Computed values

NiPt2 [P-3m1]; vdW-DF2; magnetic moment: 0.53 μB/atom
Co5Mo2Pt [Amm2]; r²SCAN; density: 11.62 g/cm³; mean distance to the nearest neighbour: 2.505 Å; lattice constant a: 4.197 Å; lattice constant b: 5.239 Å; lattice constant c: 8.863 Å; mean distance from the Pt site to its 12 nearest neighbours: 2.600 Å
Ba2CuPd3Zn4 [C222]; HSE06; formation energy: -0.47 eV/atom
MnPd3Ti4 [P4/mmm]; MACE-MPA-0 (machine-learned potential); formation energy: -0.51 eV/atom
Na6H4ClF [C2/m]; r²SCAN+D3(BJ); electron effective mass: 0.52 m_e
AsB4NP2 [Pm]; GFN1-xTB (tight binding); shear modulus (Hill average): 104.5 GPa; Young's modulus (Hill average): 264.2 GPa; Poisson's ratio (Hill average): 0.264; Vickers hardness (empirical estimate): 15.78 GPa; longitudinal speed of sound in a polycrystal: 9.287 km/s; transverse speed of sound in a polycrystal: 5.256 km/s
Cu2SiSe4 [I-42m]; r²SCAN; density of states within about 0.2 eV of the Fermi level: 0.803 states/eV per atom
rock-salt ZrN [Fm-3m]; PET-OMat-S (machine-learned potential); volume: 12.1 Å³/atom [experiment: volume = 11.99 Å³/atom (diffraction)]
LaN2OTa [Fmmm]; SCAN (remark: doubtful: it includes the strain energy of another functional's geometry); formation energy: -2.22 eV/atom
NbO8Ti2V [C222]; MACE-MPA-0 (machine-learned potential) (remark: without LO-TO splitting); highest zone-center phonon: 769 cm-1
FeLaO3 [Imma]; r²SCAN; density of states within about 0.2 eV of the Fermi level: 0.173 states/eV per atom; spin polarisation near the Fermi level: -21.05 %; largest spin moment on one atom: 4.032 μB [experiment: FeLaO3 (Pnma): ordered moment = 4.6 μB (for Fe)]
AuAsSe [P21/m], at 6 GPa; mBEEF (remark: doubtful); density of states within about 0.2 eV of the Fermi level: 0.338 states/eV per atom
MnMoO4 [C2/c]; LDA (remark: not the ground state); largest spin moment on one atom: 4.372 μB
NaLi2AcP2 [P-3m1]; PET-OMat-S (machine-learned potential); elastic constant C44: 43.93 GPa; Poisson's ratio (Hill average): 0.178; longitudinal speed of sound in a polycrystal: 4.801 km/s; transverse speed of sound in a polycrystal: 3.005 km/s; elastic Debye temperature: 361.0 K
CuC2N3 [Cmcm]; r²SCAN+D3(BJ); lattice constant a: 3.371 Å; lattice constant b: 5.793 Å; lattice constant c: 15.58 Å; density: 2.829 g/cm³; mean distance to the nearest neighbour: 1.293 Å; shortest distance from Cu to its first shell of neighbours: 1.797 Å [experiment: a = 3.563, b = 6.111, c = 15.259 Å (293 K, powder X-ray diffraction, on the paper's own axes)]
Ag3Al4Ir6Rh3 [Cm], pressurized to 4 GPa; r²SCAN; longest distance from Al to its first shell of neighbours: 3.132 Å; change in volume: -1.760 %
hafnon (HfO4Si), uniaxially strained by -0.75% along [110]; r²SCAN; mean transverse strain: 0.272 %
HfO5W [C2/m], uniaxially strained by +0.5% along [001]; HSE06@PBE; computed band gap: 3.78 eV
In5N4P [R3m], -1% uniaxial strain along [11-20]; PET-MAD-S 1.6 (machine-learned potential); volume: 17.2 Å³/atom
Sb2Ta3 [R-3m]; PBEsol; lowest optical phonon at the zone centre (negative if imaginary): 46.84 cm⁻¹
Cu4PtSr [P-6m2]; r²SCAN; density of states within about 0.2 eV of the Fermi level: 0.292 states/eV per atom
TaPd [R-3m]; vdW-DF3-opt1; density of states within about 0.2 eV of the Fermi level: 0.832 states/eV per atom; mean Fermi velocity: 5.036 10⁵ m/s; shear modulus (Hill average): 71.77 GPa; Young's modulus (Hill average): 193.4 GPa; energy relative to the P4/nmm structure: 214.9 meV/atom; Poisson's ratio (Hill average): 0.348
C10H16N2Se2 [P-1], pressurized to 1 GPa; r²SCAN+D4; computed smallest direct gap: 2.861 eV
Hf3Sn [Pm-3n], using the Nb3Sn cell parameters; PBEsol; bulk modulus: 207 GPa